Calculated properties

| Crystal | Space group | System | measured | Method | Remark | Result |
|---|---|---|---|---|---|---|
| Ag2O | Imma | - | Ag2O (cubic, Pn-3m): density 7.143 g/cm³ (289.8 K) | r²SCAN | - | lattice constant a 7.293 Å; lattice constant b 8.484 Å; lattice constant c 3.193 Å; density 7.790 g/cm³; mean distance to the nearest neighbour 2.141 Å |
| Mo₁₅Co | #221 | +1.5% [111] uniaxial strain | - | GGA-PBEsol | - | lattice constant a 6.237 Å; density 10.26 g/cm³; mean distance to the nearest neighbour 2.688 Å; shortest distance from Co to its first shell of neighbours 2.690 Å; longest distance from Co to its first shell of neighbours 2.737 Å; mean transverse strain -0.478 % |
| WCo₄NiSi₉ | #160 | -2.4% [11̄00] uniaxial strain | - | r²SCAN | - | lattice constant a 3.726 Å; lattice constant c 47.19 Å; density 6.316 g/cm³; mean distance to the nearest neighbour 2.275 Å; shortest distance from Ni to its first shell of neighbours 2.310 Å; longest distance from Ni to its first shell of neighbours 2.473 Å |
| SrRhAg₂F₈ | #119 | 2 GPa | - | r²SCAN | - | lattice constant a 5.459 Å; lattice constant c 10.73 Å; density 5.799 g/cm³; mean distance to the nearest neighbour 2.197 Å; shortest distance from Sr to its first shell of neighbours 2.450 Å; longest distance from Sr to its first shell of neighbours 2.450 Å |
| thortveitite (scandium disilicate) | #12 | 2.5 GPa | Sc2Si2O7 (C2/m): a = 6.505, b = 8.501, c = 4.68 Å (295 K, powder X-ray diffraction, on the paper's own axes); Sc2Si2O7 (C2/m) at ambient pressure: density 3.39 g/cm³ | HSE | - | lattice constant a 6.478 Å; lattice constant b 8.474 Å; lattice constant c 4.670 Å; density 3.426 g/cm³; mean distance to the nearest neighbour 1.703 Å; shortest distance from Si to its first shell of neighbours 1.606 Å |
| C₁₆H₁₀HgN₄S₄ | #5 | - | a = 23.066, b = 5.003, c = 8.022 Å (single crystal, 105 K, single-crystal diffraction, on the paper's own axes) | HSE06+D3 | - | lattice constant a 23.21 Å; lattice constant b 5.071 Å; lattice constant c 8.086 Å; density 2.164 g/cm³; mean distance to the nearest neighbour 1.258 Å; β of the conventional cell 108.8 ° |
| Fe₁₄CoCd | #65 | -1.2% (001) biaxial strain | - | r²SCAN | - | lattice constant a 5.757 Å; lattice constant b 8.154 Å; lattice constant c 8.182 Å; density 8.242 g/cm³; mean distance to the nearest neighbour 2.462 Å; shortest distance from Fe to its first shell of neighbours 2.413 Å |
| CsK2TlCl4 | P2/m | +0.5% biaxial strain in the (010) plane | - | r²SCAN | - | lattice constant a 7.957 Å; lattice constant b 4.549 Å; lattice constant c 8.083 Å; density 3.347 g/cm³; mean distance to the nearest neighbour 3.192 Å; shortest distance from K to its first shell of neighbours 3.119 Å |
| Zn₇S₃Se₄ | #44 | +1% (001) biaxial strain | - | r²SCAN | - | lattice constant a 3.962 Å; lattice constant b 27.77 Å; lattice constant c 5.467 Å; density 4.802 g/cm³; mean distance to the nearest neighbour 2.385 Å; shortest distance from Se to its first shell of neighbours 2.434 Å |
| NbRu₂Co | #25 | - | - | r²SCAN | - | lattice constant a 3.790 Å; lattice constant b 3.814 Å; lattice constant c 7.539 Å; density 10.79 g/cm³; mean distance to the nearest neighbour 2.638 Å |
| BaZrO₃ (barium zirconate) | #140 | - | BaZrO3 (cubic, Pm-3m): density 6.26 g/cm³ (theoretical density) | GGA-PBEsol | - | lattice constant a 5.899 Å; lattice constant c 8.384 Å; density 6.295 g/cm³; mean distance to the nearest neighbour 2.240 Å; shortest distance from Ba to its first shell of neighbours 2.817 Å; longest distance from Ba to its first shell of neighbours 3.104 Å |
| FeNbF₆ | #225 | 1.5 GPa | - | r²SCAN | - | lattice constant a 7.954 Å; density 3.467 g/cm³; mean distance to the nearest neighbour 1.984 Å; shortest distance from Fe to its first shell of neighbours 1.995 Å; longest distance from Fe to its first shell of neighbours 1.995 Å; change in volume -1.480 % |
| HfZrTi₆Mn₄ | #139 | - | - | r²SCAN | - | lattice constant a 4.260 Å; lattice constant c 20.30 Å; density 7.001 g/cm³; mean distance to the nearest neighbour 2.610 Å; shortest distance from Mn to its first shell of neighbours 2.508 Å; longest distance from Mn to its first shell of neighbours 2.618 Å |
| Ca₂Sn₄BiSb₃ | #6 | - | - | GGA-PBEsol | - | lattice constant a 4.558 Å; lattice constant b 4.564 Å; lattice constant c 13.28 Å; density 6.888 g/cm³; mean distance to the nearest neighbour 3.224 Å; β of the conventional cell 99.82 ° |
| PuIn₃ | #123 | +2.4% (001) biaxial strain | unstrained PuIn3 (partially ordered AuCu3 type, Pm-3m): density 9.9 g/cm³ (X-ray) | GGA-PBEsol | not the ground state | lattice constant a 4.684 Å; lattice constant c 4.485 Å; density 9.934 g/cm³; mean distance to the nearest neighbour 3.242 Å; shortest distance from In to its first shell of neighbours 3.242 Å; longest distance from In to its first shell of neighbours 3.312 Å |
| Bi2Te3 | Fdd2 | +2% biaxial strain in the (100) plane | unstrained Bi2Te3 (R-3m): density 7.5 g/cm³ (solid at its melting point) | GGA-PBEsol | - | lattice constant a 13.17 Å; lattice constant b 14.32 Å; lattice constant c 7.432 Å; density 7.592 g/cm³; mean distance to the nearest neighbour 3.047 Å; shortest distance from Bi to its first shell of neighbours 3.009 Å |
| ZrAu2Al | Fm-3m | - | - | GGA-PBEsol | - | lattice constant a 6.574 Å; density 11.97 g/cm³; mean distance to the nearest neighbour 2.847 Å |
| Ru₃AlCo₃ | #160 | - | - | GGA-PBEsol | not the ground state | lattice constant a 2.631 Å; lattice constant c 42.95 Å; density 9.807 g/cm³; mean distance to the nearest neighbour 2.518 Å; shortest distance from Al to its first shell of neighbours 2.607 Å; longest distance from Al to its first shell of neighbours 2.631 Å |
| In₂PbFeCl₆ | #148 | - | - | GGA-PBEsol | - | lattice constant a 7.470 Å; lattice constant c 16.74 Å; density 4.344 g/cm³; mean distance to the nearest neighbour 2.604 Å; shortest distance from In to its first shell of neighbours 3.113 Å; longest distance from In to its first shell of neighbours 3.176 Å |
| Co2Pt4AuCu | P4mm | +1.5% biaxial strain in the (110) plane | - | GGA-PBEsol | - | lattice constant a 2.713 Å; lattice constant c 15.19 Å; density 17.23 g/cm³; mean distance to the nearest neighbour 2.605 Å; shortest distance from Au to its first shell of neighbours 2.713 Å; longest distance from Au to its first shell of neighbours 2.940 Å |
| Al₂B₂P₃As | #156 | - | - | r²SCAN | - | lattice constant a 3.547 Å; lattice constant c 12.10 Å; density 3.067 g/cm³; mean distance to the nearest neighbour 2.127 Å |
| C₇H₈S | #4 | +1.2% (010) biaxial strain | - | r2SCAN+D3(BJ) | - | lattice constant a 5.551 Å; lattice constant b 4.757 Å; lattice constant c 12.60 Å; density 1.248 g/cm³; mean distance to the nearest neighbour 1.137 Å; shortest distance from H to its first shell of neighbours 1.082 Å |
| CoPdNi4 | C2/m | - | - | GGA-PBEsol | - | lattice constant a 10.79 Å; lattice constant b 2.532 Å; lattice constant c 5.054 Å; density 9.899 g/cm³; mean distance to the nearest neighbour 2.454 Å; β of the conventional cell 103.5 ° |
| TlCu₂BiCl₆ | #148 | - | - | r²SCAN | - | lattice constant a 6.910 Å; density 4.227 g/cm³; mean distance to the nearest neighbour 2.366 Å |
| LaYSbBi | #160 | - | - | r²SCAN | - | lattice constant a 4.556 Å; lattice constant c 22.27 Å; density 6.949 g/cm³; mean distance to the nearest neighbour 3.183 Å; shortest distance from Bi to its first shell of neighbours 3.184 Å; longest distance from Bi to its first shell of neighbours 3.297 Å |
| Pt₃Ge | #140 | 6 GPa | - | r²SCAN | - | lattice constant a 5.483 Å; lattice constant c 7.943 Å; density 18.30 g/cm³; mean distance to the nearest neighbour 2.550 Å; shortest distance from Ge to its first shell of neighbours 2.486 Å; longest distance from Ge to its first shell of neighbours 3.100 Å |
| C₅H₁₂Cl₂N₂Pd | #19 | - | a = 7.213, b = 10.595, c = 11.664 Å (150 K, diffraction, on the paper's own axes) | r2SCAN+rVV10 | - | lattice constant a 7.123 Å; lattice constant b 10.20 Å; lattice constant c 11.65 Å; density 2.176 g/cm³; mean distance to the nearest neighbour 1.234 Å; longest distance from Cl to its first shell of neighbours 2.814 Å |
| HfGeO₄ (hafnium germanate) | #88 | - | a = 4.849 Å (scheelite, X-ray diffraction) | r²SCAN | - | lattice constant a 4.847 Å; lattice constant c 10.48 Å; density 8.503 g/cm³; mean distance to the nearest neighbour 1.833 Å; shortest distance from Ge to its first shell of neighbours 1.775 Å; longest distance from Ge to its first shell of neighbours 1.775 Å |
| Pb2HgO2Cl2 | C2/m | -1.2% biaxial strain in the (010) plane | - | r2SCAN+rVV10 | - | lattice constant a 11.65 Å; lattice constant b 3.961 Å; density 7.972 g/cm³; mean distance to the nearest neighbour 2.418 Å; strain normal to the (010) plane 1.281 % |
| Ba2Ag4CuGe3 | P-4m2 | +1.5% biaxial strain in the (001) plane | - | r²SCAN | - | lattice constant a 4.692 Å; lattice constant c 10.45 Å; density 7.130 g/cm³; mean distance to the nearest neighbour 2.827 Å; shortest distance from Ge to its first shell of neighbours 2.638 Å; longest distance from Ge to its first shell of neighbours 2.703 Å |
| PdPt₂Si₄ | #166 | -2.4% (0001) biaxial strain | - | r²SCAN | - | lattice constant a 3.763 Å; lattice constant c 26.40 Å; density 9.368 g/cm³; mean distance to the nearest neighbour 2.457 Å; shortest distance from Si to its first shell of neighbours 2.387 Å; longest distance from Si to its first shell of neighbours 2.623 Å |
| C10H8Br2Cl2N2Pd | P-1 | - | a = 5.465, b = 6.96, c = 9.592 Å (150 K, X-ray diffraction, on the paper's own axes) | rVV10 | - | lattice constant a 5.279 Å; lattice constant b 7.105 Å; lattice constant c 9.494 Å; density 2.392 g/cm³; mean distance to the nearest neighbour 1.338 Å |